Simulation summary

PET-OMat-S (machine-learned potential) predicts that Hf2In2C (R-3m) (+1.5% biaxial strain in the (0001) plane) has an elastic strain energy of 6.170 meV per atom and a mean biaxial stress (tension positive) of 3.261 GPa. PBEsol predicts that Ag$_{4}$Ca$_{2}$MgZn$_{3}$ (#115) has a lowest Γ-point phonon frequency excluding acoustic modes (imaginary reported as negative) of 49.47 cm-1. HSE06 gives BaPb$_{5}$ (#191) a theoretical electronic band gap of 0.00 eV. HSE06 predicts that CrHf$_{2}$Mn (#225) (-3% uniaxial strain along [111]) has a theoretical electronic band gap of 0.00 eV. r2SCAN gives Nb$_{3}$O$_{10}$V (#1) (-1.6% biaxial strain in the (001) plane) a V/N of 11.4 Å³ per atom. PBEsol predicts that Sc$_{2}$Se$_{3}$ (scandium(III) selenide) (#71) has a theoretical electronic band gap of 0.36 eV. Experiment gives Sc2Se3 (Fddd) a band gap of 2.13 eV. rev-vdW-DF2 gives F$_{2}$O$_{6}$P$_{2}$Si (#147) (+0.75% biaxial strain in the (0001) plane) an elastic strain energy of 0.345 meV per atom and a mean biaxial stress (tension positive) of 0.976 GPa. HSE06 gives AgBa$_{2}$O$_{4}$Y (#123) a V/N of 20.1 Å³ per atom. HSE06 gives MgZn3S4 (P-43m) a theoretical E$_{g}$ (direct) of 3.508 eV, a hole eff. mass (directional harmonic avg.) of 0.458 m_e, an isotropic shear modulus μ (Hill approximation) of 29.89 GPa, a Hill Young's modulus E$_{H}$ of 78.58 GPa, an elastic constant C$_{11}$ of 94.87 GPa and an elastic constant C$_{12}$ of 58.55 GPa. In the lab, Zn0.75Mg0.25S (alloy, P63mc) shows a band gap of 3.95 eV (film, 300 K, optical transmission). MACE-MPA-0 (machine-learned potential) gives CuGaSe$_{4}$Zn$_{2}$ (#38) an isotropic shear modulus μ (Hill approximation) of 21.51 GPa, a Hill Young's modulus E$_{H}$ of 56.73 GPa, a Poisson's ratio (Voigt–Reuss–Hill average) of 0.319, a v$_{L}$ (polycrystal) of 3.959 km s⁻¹, a speed of sound (shear waves, polycrystal) of 2.042 km s⁻¹ and a Debye characteristic temperature from elastic data of 238.2 K. PBEsol+SOC gives MnTe (F-43m) (+1.5% biaxial strain in the (111) plane, other dimensions held) a density of states within about 0.2 eV of the Fermi energy of 0.576 states/eV per atom, a maximum local spin moment of 4.294 Bohr magnetons and a largest absolute orbital contribution to an atom's magnetic moment of 0.028 Bohr magnetons. Experiment gives unstrained MnTe (hexagonal NiAs type, P63/mmc) an ordered moment of 4.8 μB (for Mn, neutron diffraction). MACE-MPA-0 (machine-learned potential) gives FeGe$_{4}$Sc$_{2}$Sn$_{2}$ (#139) a formation energy from the elements of -0.23 eV/atom. PET-OMat-S (machine-learned potential) predicts that Co2HfZr2S8 (C2/m) has a lowest Γ-point phonon frequency excluding acoustic modes (imaginary reported as negative) of 94.35 cm-1. vdW-DF2 predicts that RhFeNi2O6 (R3) (R3 order with 50% unlike pairs) has a density of states within about 0.4 eV of the Fermi energy of 0.634 states/eV per atom, a degree of spin polarisation around E$_{F}$ of 12.08 % and a maximum local spin moment of 1.111 Bohr magnetons. r2SCAN predicts that CrRu$_{8}$ (#139) has a density of states within about 0.2 eV of the Fermi energy of 1.102 states/eV per atom, an isotropic shear modulus μ (Hill approximation) of 174.0 GPa, a Hill Young's modulus E$_{H}$ of 442.9 GPa, an elastic constant C$_{11}$ of 601.8 GPa, an elastic constant C$_{12}$ of 121.0 GPa and an elastic constant C$_{13}$ of 251.6 GPa. HSE06+D3(BJ) predicts that C$_{23}$H$_{12}$F$_{3}$NO$_{6}$Te$_{4}$ (#2) has a theoretical E$_{g}$ (direct) of 1.554 eV and a hole eff. mass (directional harmonic avg.) of 1.927 m_e.